Simulation summary

Co3NiGa2 (No. 164)
functional: DFT-r2SCAN
calculated density: 9.146 g/cc
mean nearest-neighbour (NN) spacing: 2.423 Å
lattice parameter a: 3.990 Å
cell parameter along the c axis: 4.937 Å
avg. NN distance at the Co site (14 neighbors): 2.614 Å

HfTe (No. 109)
functional: DFT (LDA)
volume: 22 Å^3/atom

V4W3 (No. 139)
functional: AM05
electronic DOS in a window of about ±0.2 eV centered on the Fermi energy: 1.039 states/eV per atom

BeCu2GeS4 (No. 82), under biaxial strain of -1.5% in the (001) plane, other dimensions fixed
functional: DFT-HSE06
computed energy band gap: 2.5 eV

NaCaLaBr6 (P3), on the lattice of NaPbLaBr6
functional: MACE-MPA-0 (machine-learned potential)
G_VRH: 9.63 GPa
polycrystalline Young's modulus (Hill): 25.79 GPa
elastic stiffness c11: 37.38 GPa
elastic stiffness c12: 17.84 GPa
elastic stiffness c13: 24.01 GPa
elastic stiffness c33: 33.93 GPa

MgTe2O5 (No. 15)
functional: SevenNet-l3i5+D3(BJ) (machine-learned potential)
compression modulus: 61 GPa

Mg4SnSiO8 (P3m1)
functional: optPBE-vdW
CBM effective mass: 0.44 m_e

MoW3Co8 (P-4m2)
functional: DFT-HSE06
computed energy band gap: 0.0 eV

Rb2PdNiH6 (No. 164)
functional: MACE-MPA-0 (machine-learned potential)
lowest ω_opt(Γ) (< 0 if imaginary): 47.92 1/cm

LuCo3CuC (No. 191), uniaxial [0001] strain of -0.8%
functional: DFT-PBEsol
electronic DOS in a window of about ±0.4 eV centered on the Fermi energy: 0.969 states/eV per atom
E_strained − E_unstrained: 0.787 meV/atom
σ_uniaxial (tensile > 0): -2.557 GPa

FeSn2 (Fddd), spins alternating (010) planes
functional: DFT-r2SCAN
net spin moment: 0.0 Bohr magnetons per atom

ZrPt2SSe5 (No. 156)
functional: rev-vdW-DF2
heat of formation: -0.7 eV/atom

CsRb3P2Br10 (No. 25), P = 0.5 GPa
functional: DFT-r2SCAN
mh* (harmonic average over directions): 1.673 m_e

AgSbTe (No. 62)
functional: SG4
heat of formation: 0.1 eV/atom

MnCu4ZnInGa (P4/mmm)
functional: DFT-r2SCAN
electronic DOS in a window of about ±0.2 eV centered on the Fermi energy: 0.306 states/eV per atom
spin polarisation near the Fermi level: -19.92 %
largest single-site spin moment (m_max): 3.804 Bohr magnetons

SrCdW2O8 (No. 82)
functional: GAM
computed lowest direct band-gap energy E_dir: 3.056 eV

Ag7Zr6F31 (No. 148), uniaxial [11-20] strain of -0.5%
functional: DFT-HSE06
volume: 13 Å^3/atom
observed: unstrained Ag7Zr6F31 (R-3): volume 12.61 Å³/atom (diffraction)

ScAl2GaN4 (No. 65)
functional: mTASK
CBM effective mass: 0.53 m_e

KVF2Cl2 (No. 123)
functional: vdW-DF-cx
electronic DOS in a window of about ±0.2 eV centered on the Fermi energy: 0.526 states/eV per atom
spin polarisation near the Fermi level: 100 %
largest single-site spin moment (m_max): 1.847 Bohr magnetons

In5Ga3N8 (No. 12)
functional: DFT-r2SCAN
remark: doubtful: two programs disagree under PBEsol
heat of formation: 0.0 eV/atom

K3BiAs6Se12 (No. 147), +2% [1-100] uniaxial strain, lateral dimensions fixed
functional: DFT-PBEsol
remark: doubtful
mh* (harmonic average over directions): 1.367 m_e

Ni3Ag2PtCu9 (No. 8)
functional: DFT-PBEsol
calculated density: 10.47 g/cc
mean nearest-neighbour (NN) spacing: 2.503 Å
lattice parameter a: 4.534 Å
unit-cell edge length b: 7.858 Å
cell parameter along the c axis: 10.43 Å
β (conventional cell): 98.29 deg

WTa4C5 (No. 160)
functional: vdW-DF2
electronic DOS in a window of about ±0.2 eV centered on the Fermi energy: 0.376 states/eV per atom

HfCoSi (No. 62), +1.2% isotropic strain within the (001) plane
functional: PET-OMat-S (machine-learned potential)
E_strained − E_unstrained: 3.499 meV/atom
⟨σ∥⟩ (tension positive): 3.192 GPa